| Crystal | Space group | Case | Theory | Result | lab value |
|---|---|---|---|---|---|
| Fe2P | P-62m | - | revPBE+D3 | net magnetic moment μ 1.0 μ_B/atom | net moment = 0.98 μB/atom (by magnetisation measurements, on a single crystal) |
| body-centered cubic V | - | - | HSE06+D3 | unit cell dimension a 2.923 Å | a = 3.04 Å (bcc) |
| tetragonal TlInTe$_{2}$ | I4/mcm | - | optB88-vdW | volume per atom 34 Å^3/atom | volume = 32.38 Å³/atom (diffraction) |
| ferroelectric NaNO$_{2}$ | - | - | PBE+D3 | unit cell dimension a 3.537 Å; lattice parameter b 5.437 Å; lattice constant c 5.546 Å | a = 3.518, b = 5.382, c = 5.535 Å (120 K, on the paper's own axes) |
| PbCu$_{2}$O$_{2}$ | C2/c | - | r2SCAN+D4 | formation energy -0.8 eV/atom | - |
| InN | - | - | DFT-PBEsol | v$_{L}$ 5.48 km s⁻¹; transverse sound velocity 2.80 km s⁻¹; Debye temperature 374 K | Debye temperature = 660 K (calorimetric, fit over narrow temperature range, heat capacity Debye fit) |
| GaP | - | geometry: r2SCAN | r2SCANh | computed minimum direct band gap 2.90 eV | smallest direct gap = 2.78 eV (zincblende, 300 K) |
| Heusler Ni$_{2}$HfAl | - | - | RPBE | formation energy -0.6 eV/atom | formation enthalpy = -232.8 kJ/mol, or -0.6032 eV/atom (high-temperature direct synthesis calorimetry) |
| A15 Nb$_{3}$Pb | - | - | DFT (LDA) | unit cell dimension a 5.268 Å | a = 5.27 Å (Cr3Si type) |
| Rb$_{4}$Ge(P$_{2}$Se$_{6}$)$_{2}$ | Pca2$_{1}$ | - | rVV10 | computed minimum direct band gap 1.00 eV | - |
| Nd$_{2}$Te$_{3}$ | Pnma | - | DFT-PBE | unit cell dimension a 12.370 Å; lattice parameter b 4.436 Å; lattice constant c 12.025 Å | a = 12.186, b = 4.387, c = 11.869 Å (153 K, diffraction, on the paper's own axes) |
| γ′-Ni3Al | Pm-3m | - | AM05 | v$_{L}$ 6.59 km s⁻¹; transverse sound velocity 3.55 km s⁻¹; Debye temperature 522 K | Debye temperature = 467 K (Cu3Au type, calorimetric, from fit over 10 to 15 K, heat capacity) |